Simulation summary

compound; space group; case; theory; remark; result; expt.
Ge3Ir3PdSi; Pm, #6; -; PBEsol; -; density of states within about 0.2 eV of the Fermi energy 0.291 states/eV per atom; -
B2 AuZn; Pm-3m, #221; -; PBEsol; -; ΔE_f -0.22 eV/atom; formation enthalpy = -46.1 kJ/mol (298 K)
hafnium titanium molybdenum carbide HfTiMo2C4; C2/m, #12; -3% [010] uniaxial strain; r2SCAN+SOC; -; theoretical E_g 0.00 eV; -
tetragonal zirconium oxide sulfide; -; -; r2SCAN; -; theoretical E_g 1.19 eV; -
L12 AlPt3; -; +3% [110] uniaxial strain; EAM (force field); -; mean atomic volume 15.1 Å³ per atom; -
Li-Hf-Ta compound Li2HfTa; Pmm2, #25; -; PBEsol; -; ΔE_f 0.37 eV/atom; -
copper indium tin oxide CuIn2SnO6; P-6m2, #187; under an applied pressure of 10 GPa; PBEsol; -; "density of states within about 0.2 eV of the Fermi energy 0.247 states/eV per atom; spin polarisation near the Fermi level 65.69 %; largest local magnetic moment (spin contribution) 0.522 μ_B"; -
hafnium titanium niobium nitride Hf2TiNbN4; Cmmm, #65; +0.5% equibiaxial strain in (001); LDA; -; density of states within about 0.2 eV of the Fermi energy 0.402 states/eV per atom; -
cubic strontium titanium oxide; Pm-3m, #221; +1.2% [111] uniaxial strain; PBEsol; -; mean atomic volume 11.9 Å³ per atom; unstrained SrTiO3 (Pm-3m): volume = 11.91 Å³/atom (diffraction)
palladium nickel boride Pd2NiB3; Cmcm, #63; +2% [010] uniaxial strain; CHGNet 0.3.0 (machine-learned potential); -; mean atomic volume 9.9 Å³ per atom; -
C2GePb3; P3m1, #156; -; revTPSS; -; density of states within about 0.4 eV of the Fermi energy 0.253 states/eV per atom; -
barium tin titanium oxide Ba2SnTi3O9; P4/mmm, #123; -; PBEsol; -; "density ρ 6.130 g/cm3; ⟨d_NN⟩ 2.128 Å; lattice constant a 3.949 Å; c-axis lattice parameter 11.83 Å; average Sn-site bond length (12 nearest neighbors) 2.767 Å"; -
1T-SnSe2; P-3m1; -; PBEsol0; -; theoretical direct band gap 2.008 eV; smallest direct gap = 1.97 eV (CdI2 type, single crystal, 77 K, allowed direct transitions, optical absorption edge)
indium scandium oxide In3ScO6; R3, #146; -; PBE; doubtful; directionally averaged hole effective mass (harmonic mean) 2.037 m_e; -
sodium chromium niobium oxide NaCrNbO5; C2/c, #15; -; PBE+U; -; net magnetic moment μ 0.25 μB per atom; -
Pd-In compound Pd3In; Pm-3m, #221; -; revPBE; -; ΔE_f -0.42 eV/atom; Pd3In (I4/mmm): formation enthalpy = -212.6 kJ/mol, or -0.5509 eV/atom (powder, 320 K, liquid-tin solution calorimetry)